First-principles data

Q: What does DFT (PBE) give for MgZnSe2 in P-4m2 (+0.5% biaxial strain in the (100) plane) (remark: without LO-TO splitting)?
A: The top zone-centre optical mode is 292 cm-1.

Task: estimate the PBE+D3(BJ) result for Pd3P2S8 in P-3m1, No. 164 ([1-100] axis strained by +3%, remaining dimensions unchanged) (remark: without LO-TO splitting).
Answer: top zone-centre optical mode 700 cm-1
Experiment gives unstrained Pd3P2S8 (P-3m1) a highest zone-centre phonon of 720 cm⁻¹ (Raman).

Q: What does DFT (PBE) give for Sn3Ge3As8 in R3 (-3% uniaxial strain along [0001], other dimensions held) (remark: without LO-TO splitting)?
A: The top zone-centre optical mode is 248 cm-1.

Task: estimate the PET-OMat-S (machine-learned potential) result for CuCdMg4O6 in P2/m, No. 10 (remark: without LO-TO splitting).
Answer: top zone-centre optical mode 593 cm-1

Task: estimate the DFT (PBE) result for CuPt-ordered Ga2AsSb in R3m (remark: without LO-TO splitting).
Answer: top zone-centre optical mode 239 cm-1

Task: estimate the PBE+D3(BJ) result for spinel Mg2SiO4 (+5.4% shear deformation between [001] and [110]) (remark: without LO-TO splitting).
Answer: top zone-centre optical mode 810 cm-1
As measured, unstrained Mg2SiO4 (Fd-3m) has a highest zone-centre phonon of 834 cm⁻¹ (Raman).

Task: estimate the PET-OMat-S (machine-learned potential) result for WTiO4 in Cmmm (remark: doubtful: it relaxed to a cell whose proportions differ from the given one's by over 8%; without LO-TO splitting).
Answer: top zone-centre optical mode 739 cm-1

Q: What does MACE-MPA-0 (machine-learned potential) give for Ti2N2O in Cmc21 (remark: without LO-TO splitting)?
A: The top zone-centre optical mode is 743 cm-1.